r²SCAN gives tetragonal MgZr2Cu (P4mm, no. 99) (remark: metallic, and in good metals electrons carry most of the heat) an electronic thermal conductivity by Wiedemann Franz at 300 K of 29 W/(m K), a bulk over shear modulus of 1.78, a longitudinal sound speed of 4.89 km/s, a transverse sound speed of 2.77 km/s, a mean sound speed of 3.08 km/s, a Debye temperature of 338 K and a minimum lattice thermal conductivity of 0.79 W/(m K). r²SCAN gives tetragonal Pt4GaSn (P4/mmm, no. 123) (remark: metallic, and in good metals electrons carry most of the heat) an electronic thermal conductivity by Wiedemann Franz at 300 K of 150 W/(m K), a bulk over shear modulus of 4.55, a longitudinal sound speed of 3.91 km/s, a transverse sound speed of 1.61 km/s, a mean sound speed of 1.82 km/s, a Debye temperature of 207 K and a minimum lattice thermal conductivity of 0.58 W/(m K). r²SCAN predicts that monoclinic Ti4GeSi3 (P2_1/m, no. 11) (remark: metallic, and in good metals electrons carry most of the heat) has an electronic thermal conductivity by Wiedemann Franz at 300 K of 29 W/(m K), a bulk over shear modulus of 1.52, a longitudinal sound speed of 7.65 km/s, a transverse sound speed of 4.53 km/s, a mean sound speed of 5.02 km/s, a Debye temperature of 605 K and a minimum lattice thermal conductivity of 1.5 W/(m K). r²SCAN gives orthorhombic Ta3Ru (Immm, no. 71) (remark: metallic, and in good metals electrons carry most of the heat) an electronic thermal conductivity by Wiedemann Franz at 300 K of 66 W/(m K), a bulk over shear modulus of 2.52, a longitudinal sound speed of 4.78 km/s, a transverse sound speed of 2.43 km/s, a mean sound speed of 2.73 km/s, a Debye temperature of 317 K and a minimum lattice thermal conductivity of 0.82 W/(m K). r²SCAN gives NiSn2 (Fm-3m) (remark: metallic, and in good metals electrons carry most of the heat) an electronic thermal conductivity by Wiedemann Franz at 300 K of 88 W/(m K), a bulk over shear modulus of 2.48, a longitudinal sound speed of 4.22 km/s, a transverse sound speed of 2.16 km/s, a mean sound speed of 2.42 km/s, a Debye temperature of 265 K and a minimum lattice thermal conductivity of 0.64 W/(m K). r²SCAN predicts that CaCu4Al2 (I4/mmm) (remark: metallic, and in good metals electrons carry most of the heat) has an electronic thermal conductivity by Wiedemann Franz at 300 K of 78 W/(m K), a bulk over shear modulus of 2.03, a longitudinal sound speed of 5.53 km/s, a transverse sound speed of 3.02 km/s, a mean sound speed of 3.36 km/s, a Debye temperature of 407 K and a minimum lattice thermal conductivity of 1.1 W/(m K). r²SCAN predicts that orthorhombic Zr3ZnC (Cmcm, no. 63) (remark: metallic, and in good metals electrons carry most of the heat) has an electronic thermal conductivity by Wiedemann Franz at 300 K of 12 W/(m K), a bulk over shear modulus of 1.69, a longitudinal sound speed of 5.95 km/s, a transverse sound speed of 3.42 km/s, a mean sound speed of 3.80 km/s, a Debye temperature of 433 K and a minimum lattice thermal conductivity of 1.0 W/(m K). r²SCAN predicts that hexagonal Mg3RhIr2Sn3 (P-62m, no. 189) (remark: metallic, and in good metals electrons carry most of the heat) has an electronic thermal conductivity by Wiedemann Franz at 300 K of 32 W/(m K), a bulk over shear modulus of 2.48, a longitudinal sound speed of 4.38 km/s, a transverse sound speed of 2.24 km/s, a mean sound speed of 2.51 km/s, a Debye temperature of 286 K and a minimum lattice thermal conductivity of 0.72 W/(m K). r²SCAN gives orthorhombic FePd5 (Cmmm, no. 65) (remark: metallic, and in good metals electrons carry most of the heat) an electronic thermal conductivity by Wiedemann Franz at 300 K (PBEsol) of 140 W/(m K), a bulk over shear modulus of 2.80, a longitudinal sound speed of 4.95 km/s, a transverse sound speed of 2.43 km/s, a mean sound speed of 2.73 km/s, a Debye temperature of 333 K and a minimum lattice thermal conductivity of 0.92 W/(m K). r²SCAN predicts that tetragonal SrNiSi3 (I4mm, no. 107) (remark: metallic, and in good metals electrons carry most of the heat) has an electronic thermal conductivity by Wiedemann Franz at 300 K of 37 W/(m K), a bulk over shear modulus of 1.55, a longitudinal sound speed of 6.34 km/s, a transverse sound speed of 3.74 km/s, a mean sound speed of 4.14 km/s, a Debye temperature of 479 K and a minimum lattice thermal conductivity of 1.2 W/(m K). Experiment gives SrNiSi3 (I4mm) a Debye temperature of 458 K (polycrystal, calorimetric, low-temperature heat capacity). r²SCAN gives GdTl3 (Pm-3m) (remark: metallic, and in good metals electrons carry most of the heat) an electronic thermal conductivity by Wiedemann Franz at 300 K (PBEsol) of 39 W/(m K), a bulk over shear modulus of 2.80, a longitudinal sound speed of 2.57 km/s, a transverse sound speed of 1.26 km/s, a mean sound speed of 1.42 km/s, a Debye temperature of 141 K and a minimum lattice thermal conductivity of 0.32 W/(m K). r²SCAN gives rhombohedral Sc2AsTe (R-3m, no. 166) (remark: metallic, and in good metals electrons carry most of the heat) an electronic thermal conductivity by Wiedemann Franz at 300 K of 30 W/(m K), a bulk over shear modulus of 1.51, a longitudinal sound speed of 5.27 km/s, a transverse sound speed of 3.13 km/s, a mean sound speed of 3.46 km/s, a Debye temperature of 363 K and a minimum lattice thermal conductivity of 0.79 W/(m K).